First-principles data

[PET-OMat-S (machine-learned potential)] tetragonal UIr2Ge2 (P4/nmm, #129) (remark: not the ground state): cell volume per atom = 18.0 A^3/atom
[r2SCAN] monoclinic Cd3Pb5Sn2Se4Te6 (C2, #5): cell volume per atom = 30.5 A^3/atom
[PET-OMAD-S+D3(BJ) (machine-learned potential)] monoclinic AgAs2 (P2_1/c, #14): cell volume per atom = 20.8 A^3/atom
[SevenNet-l3i5 (machine-learned potential)] tetragonal WNi4 (I4/m, #87): cell volume per atom = 11.7 A^3/atom; vs experiment: volume = 11.67 Å³/atom (diffraction)
[SevenNet-0 (machine-learned potential)] orthorhombic HfTi2GeO8 (Cmmm, #65): cell volume per atom = 11.0 A^3/atom
[PET-MAD-S 1.6 (machine-learned potential)] orthorhombic MgPb2SSe2 (Imm2, #44): cell volume per atom = 25.6 A^3/atom
[PET-OMat-S (machine-learned potential)] orthorhombic La6Ru6Zn2Cd (Immm, #71): cell volume per atom = 22.4 A^3/atom
[PBEsol] MnCoPd2Ni8 (I4mm): cell volume per atom = 11.3 A^3/atom
[PBEsol] DyAg2In (Fm-3m): cell volume per atom = 20.5 A^3/atom; vs experiment: volume = 20.62 Å³/atom (diffraction)
[PBEsol] orthorhombic Mg2NiGa3 (Cmcm, #63): cell volume per atom = 15.8 A^3/atom
[PBEsol] monoclinic Ta8Au (C2/m, #12): cell volume per atom = 17.5 A^3/atom
[r2SCAN] trigonal CsPbBiCl6 (P312, #149): cell volume per atom = 39.4 A^3/atom